- B1 hafnium(III) nitride: LDA cell volume per atom 11.1 A^3/atom; vs expt.: volume 11.53 Å³/atom (diffraction)
- Li2CdZnP2 (space group R3m), +2% biaxial strain in the (0001) plane, other dimensions held: rSCAN theoretical electronic band gap 1.32 eV
- Rb3MnF6 (space group P-1): PBE+U max. atomic spin moment ms 3.820 Bohr magnetons
- 1T-HfSe2 (space group P-3m1): PBE+D3(BJ) elastic stiffness c33 46.11 GPa, elastic stiffness c44 14.13 GPa, Voigt-Reuss-Hill Poisson ratio ν_VRH 0.205
- ordered Li3OCl0.5Br0.5 (space group P4/mmm): r²SCAN+D4 (remark: doubtful) average electron effective mass 0.43 mₑ
- HgSe (mercury(II) selenide) (space group P3_221): GW (G₀W₀@PBE) theoretical electronic band gap 1.93 eV; vs expt.: HgSe (F-43m): band gap 0.0 eV (zero-gap material)
- NbTa2O6 (space group P-3m1): r2SCAN cell volume per atom 10.2 A^3/atom
- TlGaAlP3 (space group Imm2): rSCAN (remark: doubtful: it includes the strain energy of another functional's geometry) heat of formation -0.36 eV/atom
- Sn2HfGeSi2N8 (space group Pm), (001) biaxial strain, ε∥ = +1.6%, ε⊥ = 0: LDA mean NN distance 1.841 angstrom, min. Ge–1NN distance 1.823 angstrom, d_max from Ge to its first coordination shell 1.913 angstrom
- SnWS2Se2 (space group P2/m): PET-MAD-S 1.6 (machine-learned potential) (remark: doubtful: it includes the strain energy of another functional's geometry) heat of formation -0.43 eV/atom
- Mo3S4Te2, isolated sheet, εxx = +1.6%, other strain components zero, x ∥ shortest lattice vector: PBEsol (remark: doubtful) electron affinity χ 3.52 eV
- InBAsSb (space group Pmm2): PBEsol mass per unit volume 5.907 g/cc, mean NN distance 2.276 angstrom, lattice parameter a 3.336 angstrom, unit-cell edge length b 4.021 angstrom, unit-cell parameter c 6.755 angstrom, mean bond length between the B site and its 4 nearest neighbours 2.203 angstrom
- Fe2CoNi (space group P4/mmm): EAM (force field) elastic stiffness c44 116.1 GPa
- ordered Ta0.5Nb2.5Mo3Al2 (space group C2), ε_biax = -1.2% in the (001) plane: r2SCAN d_max from Ta to its first coordination shell 3.103 angstrom, strain component in the direction normal to (001) 0.769 %
- TiSn2S3Se3, sheet, +1% uniaxial strain along a shortest lattice vector, other dimensions held: PET-MAD-S 1.6+D3(BJ) (machine-learned potential) strain energy per atom 0.861 meV per atom, in-plane uniaxial stress (+ tensile, − compressive) 0.686 N/m
- Zr3InN4 (space group Pm-3m): LDA cell volume per atom 11.9 A^3/atom